DFT results

Calculations on monoclinic C14H16N2O2S4 in P2_1/c with r2SCAN+rVV10 yield a V/N of 10.2 Å3/atom.
Calculations on hexagonal Al12Ag7Sr2 in P-6 with r2SCAN yield a V/N of 19.0 Å3/atom.
Calculations on Sr3Si2 in P4/mbm with r2SCAN yield a V/N of 31.8 Å3/atom.
Calculations on monoclinic SrSF in C2/m with r2SCAN yield a V/N of 19.6 Å3/atom.
Calculations on monoclinic NbCrO4 in P2/c with r2SCAN+U yield a V/N of 10.7 Å3/atom.
Calculations on monoclinic C6H18N2O10Te2V2 in P2_1/c with r2SCAN+U+rVV10 yield a V/N of 9.3 Å3/atom. Experiment gives it a volume of 9.56 Å³/atom (100 K, diffraction).
With r2SCAN, we obtain for monoclinic V4Ti2C3P3 in C2/c a V/N of 11.5 Å3/atom.
Calculations on monoclinic CuNi4Ba2Si4 in C2/m with r2SCAN yield a V/N of 18.5 Å3/atom.